Formula & Space group & System & Theory & Remark & Result & measured \\
\hline
CaRh$_2$Ga$_2$ & #139 & (001) slab & r²SCAN & - & surface energy 1.09 J m⁻² & - \\
PdSe & P42/mbc & (100) surface & the study of adsorption in HSE06 (starting from r²SCAN's structures) & - & energy of adsorption of CO from the Heyd–Scuseria–Ernzerhof (HSE06) functional -0.99 eV & - \\
ZrAl & #55 & - & r²SCAN & - & ΔE$_f$ -0.46 eV per atom & ZrAl (Cmcm): formation enthalpy -106 kJ/mol (Knudsen effusion) \\
BiRhO$_3$ & #148 & - & HSE & - & ΔE$_f$ -0.97 eV per atom & - \\
AgAuSc2O4 & Pbcm & - & HSE & - & computed E$_g$ (direct) 3.40 eV; bandgap calculated with spin–orbit coupling (SOC) 3.22 eV & - \\
NiSc$_6$S$_5$ & #12 & - & r²SCAN & - & incompressibility 90 GPa & - \\
K$_{16}$Cd$_8$Te$_{15}$ & #1 & - & r²SCAN+rVV10 & - & shear modulus 7 GPa; modulus of elasticity 18 GPa & - \\
MnAl2B & Cmcm & - & r²SCAN & - & ΔE$_f$ -0.21 eV per atom & - \\
La$_3$BiS$_3$ & #198 & - & an optimally tuned hybrid with spin-orbit coupling & - & computed VBM–CBM gap 1.19 eV & - \\
Zr$_6$Cu$_{17}$Al$_7$ & #225 & - & r²SCAN & - & ΔE$_f$ -0.35 eV per atom & - \\
Cr$_2$GeC MAX phase & - & - & GGA-PBEsol & - & shear modulus 92 GPa; modulus of elasticity 241 GPa & shear modulus 80 GPa (211 MAX phase), Young's modulus 200 GPa (polycrystal) \\
Mn$_2$Fe$_9$Hg$_3$ & #123 & - & r²SCAN & the magnetic order is undecided & maximum on-site magnetic moment 3.74 μB; saturation magnetic polarisation J$_s$ 0.00 T; magnitude of the spin polarisation of the Fermi-level density of states 0.00 %; energy by which FM order is favored over the best competing order -1 meV per magnetic atom & - \\
Nb$_2$Ge & #58 & - & r²SCAN & - & shear modulus 94 GPa; modulus of elasticity 240 GPa & - \\
Bi$_2$PdO$_4$ & #130 & - & r²SCAN & - & r2SCAN electronic dielectric constant 6.48 & - \\
Ga2P2HCl & Pmn21 & - & r²SCAN+rVV10 & - & mean atomic volume 19.7 Å³ per atom & - \\
La$_3$SbS$_6$ & #173 & - & r²SCAN & - & calculated density 4.36 g/cm^3; E$_{hull}$ (compound itself excluded from the hull) 33 meV per atom; cohesive energy E$_c$ 5.13 eV per atom & - \\
Mn$_4$Fe$_8$Ru$_2$Si$_4$Bi$_5$ & #65 & - & r²SCAN & - & shear modulus 39 GPa; modulus of elasticity 100 GPa & - \\
Nd7CO10 & P-1 & neutral Nd vacancy & r²SCAN & 4f moments left out & change in net spin moment caused by a single vacancy 1 μB & - \\
Li2O & Fm-3m & - & HSE & - & computed E$_g$ (direct) 7.16 eV & - \\
Ni$_2$Pt$_9$CuZn$_3$Al & #47 & - & r²SCAN & - & computed VBM–CBM gap 0.00 eV & - \\
WGe & P213 & (201) surface & r²SCAN & - & surface energy 1.84 J m⁻² & - \\
Na15CuSi16O16N16 & P1 & - & r²SCAN & - & shear modulus 67 GPa; modulus of elasticity 167 GPa & - \\
Hg$_2$CdSe$_3$ & #9 & vacancy on the Se sublattice & a hydrogen-like model (on r²SCAN+rVV10's band mass) & a hydrogen-like estimate & HSE06 energy separation between the deepest anion vacancy level and the nearer band edge 0.01 eV; HSE06 donor charge transition level below the conduction band minimum 0.00 eV & - \\
B20 FeGe & P213 & (111) surface & r²SCAN & - & surface energy 1.27 J m⁻² & - \\
MnRu$_2$Ga$_3$ & #164 & - & r²SCAN, harmonic & - & minimum optical phonon frequency at q = 0 (r2SCAN, imaginary given as negative) 127 cm⁻¹; r2SCAN wavenumber of the highest optical mode at Γ excluding the non-analytical term 260 cm⁻¹; lowest phonon frequency at cell-doubling wave vectors from r2SCAN (negative values denote imaginary modes) 73 cm⁻¹; largest imaginary phonon frequency (r2SCAN, given as negative, 0 if none) 0 cm⁻¹; highest r2SCAN phonon frequency 274 cm⁻¹; centre of gravity of the r²SCAN vibrational density of states 172 cm⁻¹ & - \\
Mg6GeTe8 & P-42m & - & r²SCAN+rVV10 & - & calculated density 4.07 g/cm^3; cohesive energy E$_c$ 3.13 eV per atom & - \\
K$_2$AgCu$_2$SeS$_2$ & #63 & - & r²SCAN+rVV10 & - & ΔE$_f$ -0.64 eV per atom & - \\
ReN & P-6m2 & - & r²SCAN & - & ΔE$_f$ 0.60 eV per atom & - \\
Mg$_2$GaAlAs$_2$Te$_2$ & #6 & - & HSE & - & computed E$_g$ (direct) 1.70 eV; bandgap calculated with spin–orbit coupling (SOC) 1.53 eV & - \\
LaNiRu & Imma & (213) surface & r²SCAN & - & surface energy 1.39 J m⁻² & - \\
KNa11BiNb3O16 & C2 & neutral O vacancy & r²SCAN & - & change in net spin moment caused by a single vacancy 0.00 μB & - \\
Sr$_4$Ti$_4$Ge$_5$O$_{22}$ & #14 & (10$\bar{1}$) slab & r²SCAN & - & surface energy 1.10 J m⁻² & - \\